With r2SCAN+rVV10, we obtain for Cs2KTlAs2 [#72] a cell volume per atom of 36.7 Å³/atom.
Calculations on CsBeAs [#12] with r2SCAN+rVV10 yield a cell volume per atom of 28.5 Å³/atom.
With r²SCAN, we obtain for Ca2Pd6Te [C2/m] a cell volume per atom of 19.2 Å³/atom.
With r²SCAN, we obtain for Pd8Pt2Te [C2/m] a cell volume per atom of 15.5 Å³/atom.
In experiments on CeTa3O9 (C2/m), the volume is 12.00 Å³/atom (diffraction). With r2SCAN+U, we obtain for CeTa3O9 [C2/m] a cell volume per atom of 12.0 Å³/atom.
With r²SCAN, we obtain for MgCu5 [#12] a cell volume per atom of 12.4 Å³/atom.
Experiment gives U3Fe2Ge7 (Cmmm) a volume of 18.02 Å³/atom (293 K, diffraction). With r²SCAN, we obtain for U3Fe2Ge7 [#65] a cell volume per atom of 18.5 Å³/atom.
Calculations on Na2PtI6 [#148] with r2SCAN+rVV10 yield a cell volume per atom of 34.8 Å³/atom.